Computed values

## rutile RuO2
PBEsol results
room-temperature resistivity: 39.1 uOhm cm
measured: resistivity 40 μΩ cm (298 K)

## PbGeTe3 (space group P-31m)
rVV10 results
formation energy: -0.13 eV per atom

## intermetallic PdAuNiIn (space group Pmmm)
r²SCAN results
formation energy: -0.26 eV per atom

## Si4C3Ge (space group P-43m)
r2SCAN+D3(BJ) results
remark: doubtful: the k-mesh, or the interpolation on it, may be too coarse
D(E) averaged from about 0.2 eV below to about 0.2 eV above EF: 0.109 states/eV per atom

## intermetallic TiAg2Al (space group Fm-3m)
r²SCAN results
average volume per atom: 16.4 Å3/atom

## Ba2SrCaO4 (space group P2/m), +3.6% shear strain between [100] and [010]
rigid-ion Morse (force field) results
E(ε) − E(0): 2.704 meV/atom
σ_shear: 1.355 GPa

## molybdenum fluoride MoF5 (space group C2/c)
rVV10 results
calculated bandgap energy: 0.00 eV

## intermetallic NbPt2 (space group Immm), +3% uniaxial strain along [010], other dimensions held
CHGNet 0.3.0 (machine-learned potential) results
remark: doubtful: it relaxed to a cell whose proportions differ from the given one's by over 8%; without LO-TO splitting
highest phonon wavenumber at q = 0 (without LO–TO splitting): 99 1/cm

## hafnium gold silicide HfAu4Si (space group Cmmm)
r²SCAN results
formation energy: -0.17 eV per atom

## calcium zirconium hydride CaZrH6 (space group Fm-3m)
PET-MAD-S 1.6 (machine-learned potential) results
average volume per atom: 18.1 Å3/atom

## barium tantalum oxide BaTa2O6 (space group P-31m)
BLYP results
Debye temperature from elastic constants: 311.4 K

## intermetallic Ba2SrLa3Ca6 (space group I4mm), +1.5% biaxial strain in the (110) plane
HSE06 results
average volume per atom: 47.8 Å3/atom

## rubidium scandium telluride RbScTe2 (space group P63/mmc)
PET-MAD-S 1.6 (machine-learned potential) results
frequency of the lowest Γ-point optical mode (negative values denote imaginary frequencies): 32.64 1/cm
orientation-averaged phonon thermal conductivity at 300 K: 2.883 W m⁻¹ K⁻¹
lattice contribution to the thermal conductivity normal to the c axis at 300 K: 3.299 W m⁻¹ K⁻¹
c-axis phonon thermal conductivity κph at T = 300 K: 2.051 W m⁻¹ K⁻¹
average κL at 300 K (isotopically pure): 2.920 W m⁻¹ K⁻¹

## potassium chloride KCl (space group P63/mmc)
PET-OMat-S (machine-learned potential) results
remark: without LO-TO splitting
highest phonon wavenumber at q = 0 (without LO–TO splitting): 142 1/cm
measured: KCl (Fm-3m): highest zone-centre phonon 145.4 cm⁻¹

## intermetallic Hf2Pd2LiAg (space group Amm2)
MACE-MPA-0 (machine-learned potential) results
average volume per atom: 17.5 Å3/atom

## V2GeSi3 (space group Amm2)
r²SCAN results
calculated density: 5.498 g/cm³
nearest-neighbor distance averaged over all atoms: 2.559 angstrom
lattice parameter a: 4.461 angstrom
lattice parameter b: 4.467 angstrom
lattice parameter c: 7.843 angstrom
⟨dNN⟩ (V site, 10-fold coordination): 2.588 angstrom

## Ga3P2As (space group P3m1), -1.5% biaxial strain in the (0001) plane
MS2 results
E(ε) − E(0): 6.083 meV/atom
average in-plane stress (tensile positive): -3.040 GPa

## Y2Ag3 (space group I4/mmm)
GAM results
frequency of the lowest Γ-point optical mode (negative values denote imaginary frequencies): 82.03 1/cm

## CuGeP2 (space group I-42d)
PET-OMAD-S (machine-learned potential) results
average volume per atom: 18.3 Å3/atom

## strontium cadmium mercury arsenide Sr4CdHgAs4 (space group Cm)
PET-OMat-S (machine-learned potential) results
frequency of the lowest Γ-point optical mode (negative values denote imaginary frequencies): 44.75 1/cm

## strontium lead fluoride SrPbF6 (space group R-3m)
r²SCAN results
frequency of the lowest Γ-point optical mode (negative values denote imaginary frequencies): -80.12 1/cm

## monoclinic Lu2O3 (space group C2/m)
r²SCAN results
average volume per atom: 12.8 Å3/atom
measured: Lu2O3 (I213): volume 13.94 Å³/atom (diffraction)

## CsRb3Tl2In2Te4 (space group Pm)
r²SCAN results
average ε∞: 6.298
static refractive index n(0) averaged over directions: 2.510

## intermetallic Sc4Co (space group I4/m), +1% biaxial strain in the (100) plane
r²SCAN results
lattice parameter c: 3.255 angstrom
calculated density: 3.776 g/cm³
nearest-neighbor distance averaged over all atoms: 2.695 angstrom
smallest first-neighbour distance of cobalt: 2.675 angstrom
maximum distance from Co to its first-shell neighbors: 2.725 angstrom
out-of-plane strain normal to (100): -1.482 %